Calculated properties

Q: What does DFT (LDA) give for Hf3Nb3CrN7 (Cm)?
A: The volume per atom is 11 A^3/atom.

Task: estimate the PET-OMAD-S (machine-learned potential) result for AuCu2 (P-3m1).
Answer: volume per atom 14 A^3/atom

Task: estimate the MACE-MPA-0 (machine-learned potential) result for Hf5TiC2N4 (P-3m1).
Answer: volume per atom 12 A^3/atom

Task: estimate the rev-vdW-DF2 result for CuSnO2 (P4mm).
Answer: volume per atom 16 A^3/atom

Q: What does PET-OMat-S+D3(BJ) (machine-learned potential) give for K5AuO2I2 (Pbam) (at 1 GPa)?
A: The volume per atom is 27 A^3/atom.
In experiments on K5AuO2I2 (Pbam) at ambient pressure, the volume is 27.84 Å³/atom (diffraction).

Q: What does DFT-PBE give for SrFeSO2 (P4/mmm)?
A: The volume per atom is 15 A^3/atom.

Task: estimate the DFT-PBE result for La2Pd4Ga3Al3 (P6/mmm).
Answer: volume per atom 19 A^3/atom

Q: What does PBE+D3 give for MgZnO2 (P3m1)?
A: The volume per atom is 12 A^3/atom.

Q: What does DFT-PBEsol give for rutile VO2 (P4_2/mnm)?
A: The volume per atom is 10 A^3/atom.
When it is measured, the volume is 9.77 Å³/atom (diffraction).

Task: estimate the SevenNet-l3i5 (machine-learned potential) result for HfTiMo2Si8 (Pm) (-0.8% biaxial strain in the (100) plane).
Answer: volume per atom 15 A^3/atom

Q: What does DFT-PBEsol give for In2AlAs3 (P3m1) (-3.6% uniaxial strain along [11-20])?
A: The volume per atom is 26 A^3/atom.

Task: estimate the DFT-PBEsol result for Fe4Co5Ni (P4/mmm) (+1.5% uniaxial strain along [100]).
Answer: volume per atom 11 A^3/atom

Q: What does GFN1-xTB (tight binding) give for ordered In0.5Ga0.5N (Cm)?
A: The volume per atom is 15 A^3/atom.

Q: What does WC give for MnAsS (Pnma) (remark: not the ground state)?
A: The volume per atom is 20 A^3/atom.

Q: What does DFT-PBE give for CuIn4 (C2/m) (at 3 GPa)?
A: The volume per atom is 23 A^3/atom.

Task: estimate the DFT-PBE result for TiSiC2 (P-4m2).
Answer: volume per atom 12 A^3/atom

Q: What does PET-OMat-S (machine-learned potential) give for Fe4Ni (Fmmm) (-1.5% biaxial strain in the (001) plane)?
A: The volume per atom is 11 A^3/atom.

Q: What does PBE+D3(BJ) give for Ta2WMoSe8 (Pmm2)?
A: The volume per atom is 21 A^3/atom.

Task: estimate the DFT-PBE result for TaNbCN (R3m) (+1% biaxial strain in the (10-10) plane).
Answer: volume per atom 11 A^3/atom

Task: estimate the DFT-r2SCAN result for ordered Pt2Si0.5Ge2.5 (Imm2).
Answer: volume per atom 22 A^3/atom

Q: What does DFT-PBEsol give for Sr2ZrPbO6 (P4/mmm)?
A: The volume per atom is 15 A^3/atom.

Task: estimate the SevenNet-0 (machine-learned potential) result for Nb3VO8 (C222) (remark: doubtful: it relaxed to a cell whose proportions differ from the given one's by over 8%).
Answer: volume per atom 13 A^3/atom

Task: estimate the DFT-r2SCAN result for B2 MgLu (Pm-3m).
Answer: volume per atom 26 A^3/atom
In the lab, it shows a volume of 25.89 Å³/atom (diffraction).

Q: What does SevenNet-l3i5+D3(BJ) (machine-learned potential) give for BaMgAsF (P4/nmm)?
A: The volume per atom is 23 A^3/atom.